Task: estimate the DFT (r2SCAN) result for Ag2C in Fm-3m.
Answer: volume 14.7 Å³ per atom

Q: What does LAK give for TaBa$_2$ScO$_6$ in Amm2, no. 38 (in the unit cell of ScPb$_2$TaO$_6$)?
A: The calculated band gap is 2.21 eV.
Experimentally, unstrained TaBa2ScO6 (Fm-3m) has a band gap of 4.66 eV (powder, diffuse reflectance).

Q: What does DFT-PBEsol give for ordered Cs$_{0.5}$K$_{1.5}$Te in P$\bar{4}$m2, no. 115?
A: The electron effective mass is 0.30 electron masses.

Task: estimate the DFT-PBEsol result for RhZnSn in F-43m (remark: without LO-TO splitting).
Answer: highest zone-center phonon 194 cm⁻¹

Task: estimate the DFT (r2SCAN) result for AlLaF$_6$ in Fm$\bar{3}$m, no. 225 (remark: without LO-TO splitting).
Answer: highest zone-center phonon 634 cm⁻¹

Task: estimate the DFT (r2SCAN) result for Zn$_2$Cu$_2$MgO$_5$ in R3m, no. 160 (in the unit cell of MgCd$_2$Zn$_2$O$_5$).
Answer: mean distance to the nearest neighbour 2.018 Å and mean distance from the Cu site to its 4 nearest neighbours 2.067 Å

Q: What does PET-MAD-S 1.6 (machine-learned potential) give for TlAgTe$_2$ in C2/m, no. 12?
A: The highest zone-centre vibration of the computed cell is 121.7 cm⁻¹.

Q: What does DFT (r2SCAN) give for ordered Ga$_{0.75}$Al$_{0.25}$Sb in Cm, no. 8 (remark: without LO-TO splitting)?
A: The highest zone-center phonon is 329 cm⁻¹.